{"formula": "fergusonite YNbO4", "sg": "C2/c", "xc": "r²SCAN+rVV10", "atomic volume [Å³/atom]": 12.2, "lab value": "volume = 12.36 Å³/atom (diffraction)"}
{"formula": "Mg2ZnS3", "sg": "Imm2", "xc": "r2SCAN meta-GGA", "atomic volume [Å³/atom]": 21.6}
{"formula": "FeAlGe", "sg": "I4mm", "xc": "r2SCAN meta-GGA", "atomic volume [Å³/atom]": 13.1}
{"formula": "Lu2O3 (lutetium oxide)", "sg": "C2/c", "xc": "HSE06 hybrid DFT", "atomic volume [Å³/atom]": 14.1, "lab value": "Lu2O3 (I213): volume = 14.02 Å³/atom (diffraction)"}
{"formula": "Ge4Te5", "sg": "R3m", "case": "non-spin-polarized", "xc": "r²SCAN+rVV10", "atomic volume [Å³/atom]": 27.5}
{"formula": "Pb6S5 (lead sulfide)", "sg": "C2/m", "xc": "r²SCAN+rVV10", "atomic volume [Å³/atom]": 27.2}
{"formula": "Hf3InN (hafnium indium nitride)", "sg": "Cmcm", "xc": "r2SCAN meta-GGA", "atomic volume [Å³/atom]": 17.7}
{"formula": "F11Ga3N2O2", "sg": "C2/m", "xc": "r²SCAN+rVV10", "atomic volume [Å³/atom]": 12.5}
{"formula": "Os3P2SiTi3", "sg": "P-62m", "xc": "r²SCAN+rVV10", "atomic volume [Å³/atom]": 13.9}
{"formula": "InMg2SbTe2", "sg": "P3m1", "xc": "r²SCAN+rVV10", "atomic volume [Å³/atom]": 34.0}
{"formula": "O3SbV", "sg": "R-3", "xc": "r²SCAN+rVV10", "atomic volume [Å³/atom]": 14.7}
{"formula": "AcBiO4 (actinium bismuth oxide)", "sg": "Cmcm", "xc": "HSE06 hybrid DFT", "atomic volume [Å³/atom]": 16.0}
{"formula": "O2TeY2", "sg": "P-3m1", "xc": "r2SCAN meta-GGA", "atomic volume [Å³/atom]": 19.0}
{"formula": "B5CN4", "sg": "Pmma", "xc": "r2SCAN meta-GGA", "atomic volume [Å³/atom]": 6.0}
{"formula": "V2Ni2Ga2Ge7", "sg": "Imm2", "xc": "HSE06 hybrid DFT", "atomic volume [Å³/atom]": 19.1}
{"formula": "WO2F", "sg": "C2/c", "xc": "r²SCAN+U", "atomic volume [Å³/atom]": 14.8}
{"formula": "Cs2CrH5 (cesium chromium hydride)", "sg": "P4/mmm", "xc": "r2SCAN meta-GGA", "atomic volume [Å³/atom]": 20.9}
{"formula": "As2SeTe2", "sg": "P21/c", "xc": "r²SCAN+rVV10", "atomic volume [Å³/atom]": 29.7}
{"formula": "GdScS3", "sg": "Pnma", "xc": "r2SCAN meta-GGA", "atomic volume [Å³/atom]": 21.6, "lab value": "volume = 21.24 Å³/atom (diffraction)"}
{"formula": "Cs2Si2Te5", "sg": "P213", "xc": "r²SCAN+rVV10", "atomic volume [Å³/atom]": 42.0}
{"formula": "intermetallic LiTi2Ru", "sg": "Fm-3m", "xc": "r2SCAN meta-GGA", "atomic volume [Å³/atom]": 14.7}
{"formula": "BCuSe3Sr", "sg": "P21", "xc": "HSE06 hybrid DFT", "atomic volume [Å³/atom]": 24.5}
{"formula": "BaNb4O8Sr2Te", "sg": "P21/m", "xc": "r2SCAN meta-GGA", "atomic volume [Å³/atom]": 16.1}
{"formula": "NaYSnS4 (sodium yttrium tin sulfide)", "sg": "P2/c", "xc": "HSEsol", "atomic volume [Å³/atom]": 24.5}